Q: What does LDA give for ordered CaIn0.5Ga0.5N (P4mm, no. 99)?
A: The formation energy per atom is -0.84 eV atom⁻¹.

Q: What does CHGNet 0.3.0 (machine-learned potential) give for Rb2PuO2Cl4 (C2/m, no. 12) (+2.4% biaxial strain in the (001) plane)?
A: The V/N is 30.1 Å^3/atom.
In experiments on unstrained Rb2PuO2Cl4 (C2/m), the volume is 26.12 Å³/atom (100 K, diffraction).

Task: estimate the LAK result for ordered Mg0.5Hg0.5GeP2 (I-4, no. 82) (+2.4% uniaxial strain along [001], other dimensions held).
Answer: median of the optical transition energies 4.322 eV

Q: What does PET-OMat-S (machine-learned potential) give for Nb2WO8 (niobium tungsten oxide) (Cm, no. 8)?
A: The softest optical mode frequency at q = 0 (negative if unstable) is 40.75 cm-1.

Q: What does LDA give for HgInTeI (P3m1, no. 156) (-1.6% biaxial strain in the (0001) plane)?
A: The V/N is 33.8 Å^3/atom.

Task: estimate the r2SCAN result for ZrIrCo4 intermetallic (F-43m, no. 216) (+1.5% uniaxial strain along [001], other dimensions held).
Answer: net spin moment 1.21 μB per atom

Q: What does PBEsol give for spinel CdGa2O4 (Fd-3m, no. 227) (at 4 GPa)?
A: The direction-averaged hole mass mh (harmonic mean) is 1.443 m₀.

Q: What does r2SCAN-L give for NiVO4 (nickel vanadium oxide) (P2/c, no. 13)?
A: The net spin moment is 0.17 μB per atom.